Simulation summary

Compound & Symmetry & System & Method & Remark & Result & observed \\
\hline
scacchite (MnCl$_{2}$) & R-3m & double counting: following, kelvin: 600 & PBEsol+DMFT at 600 K & - & relative DMFT spectral weight of the magnetic ions at the poorer gap edge (taken as 0 for no gap or a gap set by a wide band) 47 %; average long-lived magnetic moment of the Mn atoms from DMFT 4.9 μB & - \\
monoclinic BiHgS$_{2}$Cl & C2/m & - & vdW-DF3-opt2 & - & computed band gap E$_{g}$ 1.62 eV & - \\
orthorhombic CdSbO$_{2}$Cl & Pbcm & - & r²SCAN & - & magnetic moment 0.00 Bohr magnetons per atom & - \\
monoclinic CoMnO$_{3}$ & C2/m & - & r²SCAN & - & atomic volume 10.2 A^3/atom & - \\
MnSb2O6 & P-31m & - & r²SCAN & - & volumetric mass density 5.99 g/cm3; formation energy with respect to competing phases 37 meV/atom; crystal binding energy relative to isolated atoms 4.47 eV atom⁻¹ & - \\
monoclinic RbXeF$_{7}$ & Cm & - & r²SCAN & - & magnetic moment 0.00 Bohr magnetons per atom & - \\
CsSiBr3 & Pmn21 & - & r2SCAN+rVV10 & - & atomic volume 36.9 A^3/atom & - \\
orthorhombic Ta$_{3}$Nb$_{2}$Si$_{2}$B & Fmmm & - & PBE & - & computed band gap E$_{g}$ 0.00 eV & - \\
beta-NaFeO$_{2}$ & - & - & HSE06 & - & formation energy -1.80 eV atom⁻¹ & formation enthalpy = -698.3 kJ/mol (orthorhombic, 298 K) \\
orthorhombic SiBrF$_{3}$ & Aem2 & - & HSE06 & - & computed band gap E$_{g}$ 6.74 eV & - \\
LiBePO4 & I-4 & - & r²SCAN & - & formation energy -2.68 eV atom⁻¹ & - \\
monoclinic Rb$_{2}$FeF$_{6}$ & C2/m & - & r2SCAN+U & the magnetic order is undecided & magnetic moment 0.44 Bohr magnetons per atom & - \\
CoO(OH) & P21/c & no spin & r²SCAN & - & formation energy -1.23 eV atom⁻¹ & - \\
monoclinic VReO$_{4}$ & C2/m & - & r²SCAN & - & atomic volume 10.3 A^3/atom & - \\
orthorhombic CsKVF$_{7}$ & Pmmn & - & r2SCAN+U & - & volumetric mass density 3.44 g/cm3; formation energy with respect to competing phases 31 meV/atom & - \\
rhombohedral PbPdBr$_{6}$ & R-3 & - & r2SCAN+rVV10 & - & atomic volume 30.2 A^3/atom & - \\
monoclinic CuNiO(SO$_{4}$) & C2/c & - & r²SCAN & - & max. AM spin splitting 0.40 eV; average altermagnetic (AM) splitting of opposite-spin bands 0.078 eV; E(lowest non-altermagnetic order) − E(lowest altermagnetic order) 3.4 meV per magnetic atom & - \\
hexagonal Li$_{2}$CaSn & P6$_{3}$mc & - & HSE06 & - & atomic volume 24.6 A^3/atom & - \\
tetragonal Rb$_{2}$CuAlP$_{2}$ & P4$_{2}$/m & - & HSE06 & - & magnetic moment 0.00 Bohr magnetons per atom & - \\
tetragonal LiBO$_{2}$ & - & temperature: 1600 & PET-MAD, by classical dynamics & - & average coefficient of linear thermal expansion between 300 K and 1600 K from MD simulations using a universal machine-learning potential 17.1 ×10⁻⁶ K⁻¹ & - \\
Li6Ca2N & P4/mmm & - & r2SCAN+rVV10 & - & atomic volume 21.9 A^3/atom & - \\
orthorhombic Mn$_{2}$GeO$_{6}$ & Cmmm & - & r2SCAN+U & - & computed smallest valence-to-conduction band separation at the same k-point 0.84 eV & - \\
monoclinic Cu$_{2}$GeSe$_{3}$ & Cc & - & PBE & - & formation energy -0.24 eV atom⁻¹ & formation enthalpy = -173.9 kJ/mol (powder, 298 K, EMF with a solid Cu+ electrolyte) \\
monoclinic ZnS$_{2}$O$_{7}$ & C2 & - & PBE & - & formation energy -1.25 eV atom⁻¹ & - \\
rhombohedral Mn$_{2}$Tc$_{3}$O$_{8}$ & R3m & - & r2SCAN+U & - & magnetic moment 0.00 Bohr magnetons per atom & - \\
monoclinic LiBe$_{2}$(BO$_{3}$)F$_{2}$ & C2 & - & HSE06 & - & computed smallest valence-to-conduction band separation at the same k-point 8.65 eV & - \\
monoclinic CsNaFeO$_{3}$ & C2/c & - & r2SCAN+U & - & volumetric mass density 4.68 g/cm3; formation energy with respect to competing phases 42 meV/atom & - \\
monoclinic Mn$_{2}$VO$_{4}$ & C2/c & - & r2SCAN+U & - & atomic volume 11.2 A^3/atom & - \\
orthorhombic NaCuMoO$_{4}$(OH) & Pnma & - & r²SCAN & - & formation energy -1.69 eV atom⁻¹ & - \\
Ba3HfRe2O9 & P4/mmm & - & r²SCAN & - & formation energy -2.75 eV atom⁻¹ & - \\
trigonal LiGdCu$_{2}$Sb$_{2}$ & P-3m1 & - & r²SCAN & - & volumetric mass density 7.49 g/cm3; formation energy with respect to competing phases 14 meV/atom; crystal binding energy relative to isolated atoms 3.70 eV atom⁻¹; total DOS at the Fermi energy 0.07 per eV per atom & - \\
AlCl2F & Immm & - & optB86b-vdW & - & volumetric mass density 2.67 g/cm3 & - \\